| crystal | symmetry | case | theory | remark | result | observed |
|---|---|---|---|---|---|---|
| O3-type NaCrS2 | - | - | r2SCAN | the magnetic order is undecided | largest atom-resolved magnetic moment 2.82 μ_B; magnetisation μ0M 0.49 T; energy advantage of parallel spin alignment over the best alternative arrangement 0.0 meV per magnetic atom | ordered moment = 3 μB (O3-type layered, rhombohedral, for Cr, quoted experimental value) |
| orthorhombic La4O4Se2S | Amm2, orthorhombic | - | HSE06 | - | calculated band gap 2.53 eV | - |
| trigonal Pb2Tm6MnS14 | P3, trigonal | - | Boltzmann equation in r²SCAN | without scattering by spins | lattice thermal conductivity anisotropy κ_max/κ_min at 300 K (r2SCAN) 1.48; lattice thermal conductivity along the least conductive direction at 300 K (r2SCAN) 0.56 W/(m·K); isotropic average of the lattice thermal conductivity tensor at 300 K (Boltzmann transport, r2SCAN meta-GGA) 0.65 W/(m·K) | - |
| monoclinic Sc6SiSe5 | C2/m, monoclinic | (10-1) surface plane | r2SCAN | - | work function φ 3.12 eV | - |
| barium tetragermanate-type BaSi4O9 | P321, trigonal | - | r²SCAN with the gap of HSE06, with independent particles | - | largest principal value of the long-wavelength refractive index n∞ 1.67; E0 (Wemple-DiDomenico model) 14.0 eV | - |
| hexagonal Ba4Ta2O9 | P-62m, hexagonal | (10-10) surface plane | r2SCAN | - | surface energy σ 0.96 J/m² | - |
| rhombohedral AlS | R-3m, rhombohedral | - | a calculation of effective masses (r²SCAN on HSE06+D3's structure, without spin-orbit coupling) | - | vertical energy spacing from the valence band edge to the next band below 1.87 eV | - |
| hexagonal Hf2ZrN | P6_3/mmc, hexagonal | (10-10) surface plane | r2SCAN | - | surface energy σ 1.84 J/m² | - |